- BiNbO4 (bismuth niobate) (P2/c), with the lattice vectors of InNbO4: HSE computed smallest direct gap 3.142 eV; vs measured: unstrained BiNbO4 (P-1): band gap = 3.36 eV (powder, diffuse reflectance)
- BeHgS2 (P-4m2): HSE computed smallest direct gap 1.990 eV
- Ba4SeS2Te (Pmmm): DD-r2SCANH computed smallest direct gap 3.320 eV
- BeTe (P42/mnm), +2% uniaxial strain along [110], other dimensions held: GGA-PBEsol computed smallest direct gap 2.213 eV; vs measured: unstrained BeTe (zinc blende, F-43m): smallest direct gap = 4.1 eV (300 K, optical reflection)
- MgIn2Se4 (Fd-3m): HSE computed smallest direct gap 1.822 eV
- MgZnK2F6 (Fm-3m): LAK computed smallest direct gap 6.543 eV
- Li2GeSSe2 (Cmc21): HSE computed smallest direct gap 2.980 eV
- ScGa2AlN4 (Cmmm), +3% (010) biaxial strain, out-of-plane dimension fixed: evGW0@r2SCAN computed smallest direct gap 1.139 eV
- ordered GeS0.5Te0.5 (Cm), +1% (001) biaxial strain, out-of-plane dimension fixed: r2SCAN0 computed smallest direct gap 1.505 eV
- ordered Mg0.8Zn0.2O (Immm): WC computed smallest direct gap 3.457 eV
- Al4P2BiSb (P-4m2): MS0 computed smallest direct gap 0.864 eV
- CsKZn2P2 (P-3m1): LDA computed smallest direct gap 0.576 eV